Measurements on Si0.5Ge0.5 (alloy, amorphous) find an optical gap of 1.45 eV (film, hydrogenated a-Si,Ge:H, about 50 at.% Ge, glow discharge, Tauc plot). SiGe (P3m1, #156) (+1.5% biaxial strain parallel to (0001), zero out-of-plane strain) was studied in GW (G₀W₀@PBEsol), where its calculated energy gap equals 0.8 eV.
Within r2SCAN meta-GGA, SrCuMnAs₂ (I-4m2, #119) is found to have a formation enthalpy of -0.8 eV per atom.
Ta2Nb2CN3 (P4/mmm) (at 8 GPa) was studied in LAK, where its mean atomic volume equals 11 Å3/atom.
Within DFT (PBE), Al₃P₂As (P3m1, #156) (remark: without LO-TO splitting) is found to have a highest-frequency Γ mode without LO–TO splitting of 429 cm⁻¹.
Experimentally, BaHgO2 (P6322) has a volume of 20.59 Å³/atom (diffraction). Within DFT (PBEsol), BaHgO2 (R-3m) (remark: doubtful) is found to have a mean atomic volume of 23 Å3/atom.
A two-dimensional crystal of BiScSTe₂ (in-plane strain: +3%, biaxial) was studied in WC, where its calculated direct band gap equals 0.824 eV.
Within r2SCAN meta-GGA, AgCu (P3m1, #156) (remark: doubtful: it includes the strain energy of another functional's geometry) is found to have a formation enthalpy of 0.1 eV per atom.
Within rSCAN, Sc2InGaO6 (R3) is found to have a hole effective mass (harmonic mean over directions) of 1.498 mₑ.
When unstrained MoP (P-6m2) is measured, the volume is 14.35 Å³/atom (diffraction). MoP (P-6m2) (-3% uniaxial strain along [11-20]) was studied in DFT-LDA, where its mean atomic volume equals 14 Å3/atom.
Within r2SCAN meta-GGA, a two-dimensional crystal of hafnium diselenide (keeping the HfS₂ lattice) is found to have an EA of 5.0 eV.
cubic lead hafnate (input space group Pmmm, No. 47) was studied in PBE+rVV10L, where its relative total energy (Pm-3m phase taken as zero) equals 0.00 meV/atom.
Co₅Cu₃ (P-6m2, #187) was studied in PW91, where its calculated energy gap equals 0.0 eV.
Li₆Sn₅Al (P3m1, #156) was studied in DFT (PBEsol) (remark: doubtful: it includes the strain energy of another functional's geometry), where its formation enthalpy equals -0.3 eV per atom.
Within MACE-MPA-0 (machine-learned potential), defect chalcopyrite zinc indium selenide is found to have a formation enthalpy of -0.6 eV per atom.
When unstrained CdSe (P63mc) is measured, the band gap is 1.7 eV (300 K). Within LAK, wurtzite CdSe (P63mc) (-1.5% uniaxial strain along [0001]) is found to have a calculated energy gap of 1.3 eV.
MnNiP (P-62m, #189) was studied in DFT (PBEsol), where its density of electronic states g(E) within roughly 0.2 eV on either side of the Fermi level equals 0.614 states/eV per atom, its spin polarization ratio near the Fermi energy equals -65.69 % and its maximum local spin moment equals 2.255 Bohr magnetons.
HfZrRe₂Si₂ (P-62m, #189) was studied in r2SCAN meta-GGA, where its density of electronic states g(E) within roughly 0.4 eV on either side of the Fermi level equals 0.237 states/eV per atom.
hexagonal close-packed tantalum metal was studied in r2SCAN meta-GGA, where its density of electronic states g(E) within roughly 0.2 eV on either side of the Fermi level equals 1.210 states/eV per atom and its mean Fermi velocity ⟨vF⟩ equals 5.066 10⁵ m/s.
Within PET-MAD-S 1.6 (machine-learned potential), CdZnSi (P-6m2, #187) is found to have a formation enthalpy of 0.3 eV per atom.
Within rSCAN, Cr₂W₃N₅ (P-6m2, #187) (remark: doubtful) is found to have a magnetic moment of 0.3 μ_B/atom.
La₂CoCuSb₄ (P-4m2, #115) ((001) plane strained biaxially by -1.5%) was studied in MACE-MPA-0 (machine-learned potential), where its mean atomic volume equals 25 Å3/atom.
Within PET-OMat-S (machine-learned potential), MnO2 (P42nm) (-0.5% uniaxial strain along [110]) is found to have an energy difference ΔE with respect to the unstrained lattice of 0.249 meV/atom and a uniaxial tensile stress (negative in compression) of -1.743 GPa.
Measurements on Mo (Im-3m) find a shear modulus of 126 GPa (polycrystal, 293 K), a Young's modulus of 330 GPa (bcc, 293 K), a C11 of 463.7 GPa (bcc, 298 K) and a C12 of 163 GPa (body-centered cubic, quoted earlier experiment). Within DFT (PBE), body-centered cubic molybdenum is found to have a density of electronic states g(E) within roughly 0.2 eV on either side of the Fermi level of 0.621 states/eV per atom, a mean Fermi velocity ⟨vF⟩ of 7.919 10⁵ m/s, a GH of 121.2 GPa, a Hill Young's modulus EH of 315.7 GPa, an elastic tensor component C11 of 470.4 GPa and an elastic tensor component C12 of 163.0 GPa.
Within DFT (PBEsol), YGa₆ (Pm-3m, #221) is found to have a formation enthalpy of 0.5 eV per atom.